Computed values

- MgGa3Ge in #129, compare: mixture: RPBE volume in RPBE 20.41 Å³ per atom, formation energy in RPBE -0.010 eV per atom
- LiPtGa2 in #225, compare: mixture: RPBE volume in RPBE 15.12 Å³ per atom, formation energy in RPBE -0.594 eV per atom [expt.: volume 13.87 Å³/atom (diffraction)]
- LiCu2Si in #225, compare: elements: RPBE volume in RPBE 12.35 Å³ per atom, formation energy in RPBE -0.205 eV per atom [expt.: volume 12.04 Å³/atom (diffraction)]
- BaAl2Si2 in #139, compare: structure: RPBE volume in RPBE 23.63 Å³ per atom, formation energy in RPBE -0.286 eV per atom [expt.: BaAl2Si2 (Pnma): volume 23.17 Å³/atom (90 K, diffraction)]
- SrCu3Si in #129, compare: elements: RPBE volume in RPBE 18.65 Å³ per atom, formation energy in RPBE -0.199 eV per atom
- LiF in P42/mnm, compare: structure: RPBE volume in RPBE 11.53 Å³ per atom, formation energy in RPBE -2.870 eV per atom [expt.: LiF (Fm-3m): volume 8.17 Å³/atom (diffraction), formation enthalpy -616 kJ/mol (298 K)]